In6AlAs3Sb4 (Cm, no. 8), at 0.5 GPa | GGA-PBEsol | unit-cell parameter a: 7.674 Å | lattice parameter b: 4.430 Å | lattice parameter c: 25.45 Å | D_calc: 5.509 g cm⁻³ | mean distance to the closest neighbouring atom: 2.671 Å | average distance from the As site to its 4 nearest neighbors: 2.666 Å
KBiO2 (C2/c, no. 15) | HSE06@PBE | calculated min. direct gap: 2.888 eV
calcium diazenide (I4/mmm, no. 139) | RPBE | formation energy: -0.54 eV/atom
IrPdNi2Si4 (Pm, no. 6), +1% biaxial strain in the (010) plane | GGA-PBEsol | unit-cell parameter a: 5.310 Å | lattice parameter b: 3.349 Å | lattice parameter c: 5.956 Å | D_calc: 8.283 g cm⁻³ | mean distance to the closest neighbouring atom: 2.334 Å | minimum first-shell distance around Ni: 2.274 Å
calcite-type indium borate | GGA-PBEsol | static relative permittivity: 10.1
Au2CuSn3 (C2/m, no. 12), +1% uniaxial strain along [010] | GGA-PBE (remark: doubtful) | E(ε) − E(0): 0.074 meV per atom
TiNbC2 (R-3m, no. 166) | GGA-PBE | density of states N(E) averaged over approximately E_F ± 0.2 eV: 0.316 states/eV per atom | average band velocity magnitude at E_F: 6.150 10⁵ m/s
GaIn3N4 (Pm) | GGA-PBEsol | D_calc: 6.781 g cm⁻³ | mean distance to the closest neighbouring atom: 2.049 Å | unit-cell parameter a: 5.588 Å | lattice parameter b: 3.440 Å | lattice parameter c: 5.991 Å | conventional unit-cell parameter β: 90.10 deg
W2MoSi6 (C222, no. 21), at 12 GPa | GGA-PBEsol | atomic volume: 12.7 Å3/atom
ScInN2 (R-3m, no. 166) | optB88-vdW | hole effective mass m_h* harmonically averaged over directions: 0.429 m₀
GeSiC (Imm2), -2% biaxial strain in the (001) plane | GFN1-xTB (tight binding) | atomic volume: 15.0 Å3/atom
MgZn2O3 (R3, no. 146) | SevenNet-0 (machine-learned potential) | atomic volume: 12.3 Å3/atom
InGaO3 (R3c), +3% biaxial strain in the (0001) plane, other dimensions held | GLLB-SC | calculated min. direct gap: 3.134 eV [experiment: unstrained InGaO3 (β-Ga2O3 type, C2/m): band gap = 3.3 eV (approximate)]
K4CuMnF8 (P4/mmm, no. 123) | PBE+U | unit-cell parameter a: 4.200 Å | lattice parameter c: 13.23 Å
CdSnMoO6 (P312, no. 149) | LAK | atomic volume: 13.1 Å3/atom
Mg3GeO4 (Cm) | rev-vdW-DF2 (remark: doubtful) | hole effective mass m_h* harmonically averaged over directions: 2.119 m₀
ZnGeCSe (I2_12_12_1, no. 24), at 20 GPa | GGA-PBEsol | atomic volume: 14.4 Å3/atom
TiSiC2 (P6_3mc, no. 186) | revPBE | hole effective mass m_h* harmonically averaged over directions: 0.683 m₀
half-Heusler DyNiSb | GGA-PBEsol | D_calc: 9.260 g cm⁻³ | mean distance to the closest neighbouring atom: 2.713 Å | unit-cell parameter a: 6.266 Å | average distance from the Dy site to its 4 nearest neighbors: 2.713 Å [experiment: a = 6.308 Å (diffraction)]
In5AlP6 (P-4m2, no. 115) | MACE-MPA-0 (machine-learned potential) | G_VRH: 30.92 GPa | E_VRH: 81.23 GPa | C11: 122.7 GPa | C12: 34.20 GPa | C13: 60.08 GPa | C33: 98.93 GPa
NbPtNi (Imm2, no. 44) | GGA-PBEsol | atomic volume: 14.2 Å3/atom
Ni3Cu (Pmmm, no. 47) | GGA-PBE | net spin moment: 0.41 μB/atom
In2B4Sb3P3 (Amm2) | LDA | density of states N(E) averaged over approximately E_F ± 0.4 eV: 0.376 states/eV per atom
tin nitride (I-43d, no. 220) | HSE06@PBE | calculated band-gap energy: 1.05 eV [experiment: Sn3N4 (Fd-3m): band gap = 1.6 eV (powder, soft X-ray absorption and emission spectroscopy)]